According to PBE0, PbZnO2 (P4/nmm, #129) has a calculated energy gap of 2.41 eV.

Measurements on H2S (P42) find a volume of 15.50 Å³/atom (diffraction). According to r2SCAN+D3(BJ), hydrogen sulphide (H2S) (P42nm, #102) has a volume of 14.3 A^3/atom.

At the PBEsol level, RhCo (Imma, #74) shows an electronic density of states near the Fermi level (within about 0.4 eV) of 1.484 states/eV per atom, a spin polarization P close to the Fermi level of -21.79 % and a maximum local spin moment of 1.841 Bohr magnetons.

At the LDA level, HfTiNbN3 (P3m1, #156) shows a volume of 10.2 A^3/atom.